Within HSE06, monoclinic Bi$_6$Mo$_2$TeO$_{18}$ [Pc] is found to have a theoretical E$_g$ of 3.1 eV. Within r²SCAN, orthorhombic OsGaP [Aea2] (remark: without spin-orbit coupling) is found to have a theoretical E$_g$ of 0.0 eV. trigonal K$_4$BaZn$_6$P$_6$ [P312] was studied in HSE06, where its theoretical E$_g$ equals 1.6 eV. rock-salt LiH was studied in r2SCAN+rVV10, where its theoretical E$_g$ equals 3.6 eV. Within HSE06, cubic Ag$_3$AsO$_4$ [P-43n] is found to have a theoretical E$_g$ of 1.2 eV. As measured, it has a band gap of 1.55 eV (powder, diffuse reflectance). rhombohedral W$_2$TeS$_3$ [R3m] was studied in DD-r2SCANH with spin-orbit coupling, where its theoretical E$_g$ equals 1.4 eV. Within DD-RSH-CAM with spin-orbit coupling, tetragonal Be$_2$SeS [P-4m2] is found to have a theoretical E$_g$ of 3.8 eV. trigonal Li$_2$Ag$_4$Te$_3$ [P-3m1] was studied in r2SCAN+D4, where its theoretical E$_g$ equals 0.2 eV.